With PBEsol, we obtain for MgCdHg$_2$Se$_4$ in Pmm2 (remark: doubtful: the gap is so narrow that the bands may be crossed or inverted) a calculated bandgap of 0.13 eV.

Calculations on MnPb$_2$ in I4/mcm with PBEsol (remark: not the ground state) yield a calculated bandgap of 0.00 eV.

With r2SCAN, we obtain for AgInSb in R3m a calculated bandgap of 0.00 eV.

Calculations on Hg$_2$CrAl$_3$O$_8$ in R$\bar{3}$m with revTPSS yield a calculated bandgap of 0.73 eV.

With r2SCAN0, we obtain for Hg$_2$Sn$_2$S$_3$Te in Cm a calculated bandgap of 0.33 eV.

With evGW0@r2SCAN, we obtain for Ga$_2$Te$_5$ (digallium pentatelluride) in I4/m (+3% uniaxial strain along [100]) a calculated bandgap of 1.87 eV. In the lab, Ga2Te5 (I4/m) shows a smallest direct gap of 1.36 eV (film, optical absorption corrected for scattering).

With DD-r2SCANH, we obtain for CsInSe$_2$ in C2/c a calculated bandgap of 3.76 eV. Experiment gives CsInSe2 (phase not stated) a band gap of 2.81 eV.

With HSE06, we obtain for AgScF$_4$ in P4/mmm a calculated bandgap of 4.64 eV.

Calculations on Mo$_4$SiGe in Pmc2$_1$ with HSEsol yield a calculated bandgap of 0.00 eV.

With HSE06, we obtain for K2NiF4-type calcium orthogermanate (+1.5% uniaxial strain along [110], other dimensions held) a calculated bandgap of 4.94 eV.

With AM05, we obtain for Ag2InBS4 in I-4 a calculated bandgap of 1.05 eV.

Calculations on NiCu6Al in P4/mmm with HSE06 yield a calculated bandgap of 0.00 eV.

Calculations on CsAuSe$_2$ in P4/mbm with HSE06 yield a calculated bandgap of 1.84 eV.

With WC, we obtain for VWSiC$_3$ in P3m1 a calculated bandgap of 0.00 eV.

Calculations on C$_5$H$_5$FBrN in P2$_1$/m with HSE06+D3 yield a calculated bandgap of 3.61 eV.

Calculations on Hf$_2$Pt$_2$S$_3$Se$_5$ in P3m1 with HSE06+D3 yield a calculated bandgap of 0.82 eV.

Calculations on Pt$_2$Ni$_3$Ge$_4$ in P3m1 with HSE06 yield a calculated bandgap of 0.00 eV.

With GW (G₀W₀@HSE06), we obtain for Bi6O8Te in R-3 a calculated bandgap of 2.97 eV.

With HSE06, we obtain for Ba2ZnMoO6 in Fm-3m a calculated bandgap of 3.61 eV.

With HSE06, we obtain for SrZrSeO$_6$ in P312 (on the lattice of SrZrTeO6) a calculated bandgap of 3.54 eV.

With DD-RSH-CAM, we obtain for MnTiCl6 in R-3 (+2.25% shear strain between [11-20] and [0001]) a calculated bandgap of 3.73 eV.

Calculations on MgZnO2 in R3m with GW (G₀W₀@HSE06) yield a calculated bandgap of 4.03 eV. As measured, Mg0.5Zn0.5O (alloy) has a band gap of 4.5 eV (film, metastable solid solution).

With r2SCAN, we obtain for Ti$_3$V$_2$ in R$\bar{3}$m a calculated bandgap of 0.00 eV.

With PBEsol, we obtain for Al$_4$PNSb$_2$ in I$\bar{4}$2m a calculated bandgap of 0.00 eV.

With HSE06, we obtain for Ag$_7$Zr$_6$F$_{31}$ in R$\bar{3}$ a calculated bandgap of 4.91 eV.

Calculations on delafossite LaCuO$_2$ (+3% biaxial strain in the (11-20) plane) with r2SCAN0 yield a calculated bandgap of 4.75 eV.

With mBJ, we obtain for TaAs$_2$ (tantalum diarsenide) in C2/m (-1.5% uniaxial strain along [010]) a calculated bandgap of 0.00 eV.

Calculations on C$_8$H$_8$BrNO$_2$ in P2$_1$ (at 1 GPa) with HSE06+D3(BJ) yield a calculated bandgap of 3.34 eV.

With HSE06+D3, we obtain for C$_4$O$_2$Se$_4$ in P2$_1$/c (-0.75% biaxial strain in the (010) plane) a calculated bandgap of 3.49 eV.

Calculations on Na$_3$PS$_4$ (sodium thiophosphate) in Pmn2$_1$ with MS0 yield a calculated bandgap of 3.71 eV. In experiments on Na3PS4 (P-421c), the band gap is 4.05 eV (powder, UV-vis diffuse reflectance).

With HSE06+D3, we obtain for C$_5$H$_4$N$_2$O$_3$Se$_2$ in P$\bar{1}$ (on the lattice of C5H4N2O3S2) a calculated bandgap of 2.99 eV.

With DSH, we obtain for HfGeO4 in I-4m2 a calculated bandgap of 6.06 eV.